Nd2Hf2O7 pyrochlore: calculated and measured properties

Density. In the lab it is 8.38 g/cm³. Calculations give 8.28 g/cm³ with r2SCAN, 8.214 g/cm³ with PBE and 8.3 g/cm³ with HSE06.

Lattice constant a. Experiment gives 10.639 Å (cubic pyrochlore, 300 K, powder XRD Rietveld). Calculations give 10.7 Å with PBE.

Band gap. Measurements give 5.0 eV (single crystal, ultraviolet absorption). Calculations give 1.93 eV with r2SCAN+D3(BJ), 0.59 eV with PBE, 5.21 eV with B3LYP+D3(BJ)-ATM and 3.64 eV with LDA+U.